Within r²SCAN+rVV10, Cu<sub>2</sub>AuTaTe<sub>4</sub> (P-42m, #111) is found to have a volume of 27.0 Å³ per atom.

Within r²SCANh, Y<sub>4</sub>Ta<sub>12</sub>O<sub>35</sub>S (Cm, #8) is found to have a volume of 12.4 Å³ per atom.

Within HSE, Lu<sub>2</sub>Y<sub>2</sub>Zr<sub>3</sub>N<sub>8</sub> (P4<sub>1</sub>2<sub>1</sub>2, #92) is found to have a volume of 13.9 Å³ per atom.

BeZrTe (Cmcm, #63) was studied in r²SCAN, where its volume equals 21.2 Å³ per atom.

As measured, Al2Si4O11 (P-1) has a volume of 13.06 Å³/atom (diffraction). pyrophyllite dehydroxylate (Al<sub>2</sub>Si<sub>4</sub>O<sub>11</sub>) was studied in r²SCAN+U+rVV10, where its volume equals 12.8 Å³ per atom.

Within r²SCAN, Ta<sub>8</sub>Re<sub>4</sub>Au<sub>3</sub> (I4/mmm, #139) is found to have a volume of 16.8 Å³ per atom.

When CuI (F-43m) is measured, the volume is 29.08 Å³/atom (diffraction). Within r²SCAN+D4, CuI (P-3m1, #164) is found to have a volume of 26.5 Å³ per atom.

Within r²SCAN+rVV10, Fr2O (R-3m) is found to have a volume of 34.6 Å³ per atom.

When Rb2CaH4 (I4/mmm) is measured, the volume is 21.57 Å³/atom (diffraction). Within r²SCAN, Rb<sub>2</sub>CaH<sub>4</sub> (I4/mmm, #139) is found to have a volume of 21.2 Å³ per atom.

Within r²SCAN+rVV10, Bi2Mn(TeO6)(SeO4)2 (P-31c) is found to have a volume of 14.1 Å³ per atom.

Within r²SCAN, Li<sub>5</sub>CoN<sub>3</sub> (C2/m, #12) is found to have a volume of 9.1 Å³ per atom.

Measurements on SiO2 (P3221) find a volume of 12.57 Å³/atom (diffraction). Within r²SCAN, α-PbO2-type SiO<sub>2</sub> is found to have a volume of 7.7 Å³ per atom.

Within r²SCAN+rVV10, Cs<sub>10</sub>LiCu<sub>4</sub>Nb<sub>4</sub>AsTe<sub>20</sub> (C2, #5) is found to have a volume of 37.5 Å³ per atom.

Within r²SCAN, SmTa<sub>26</sub>C<sub>27</sub> (Fm-3m, #225) is found to have a volume of 11.3 Å³ per atom.

When Ni2In (P63/mmc) is measured, the volume is 12.97 Å³/atom (diffraction). hexagonal Ni<sub>2</sub>In (P6<sub>3</sub>/mmc, #194) was studied in r²SCAN, where its volume equals 13.6 Å³ per atom.

Within HSEsol, Ca<sub>4</sub>Mg<sub>3</sub>Zn<sub>8</sub>Os(CO<sub>3</sub>)<sub>16</sub> (R-3, #148) is found to have a volume of 9.8 Å³ per atom.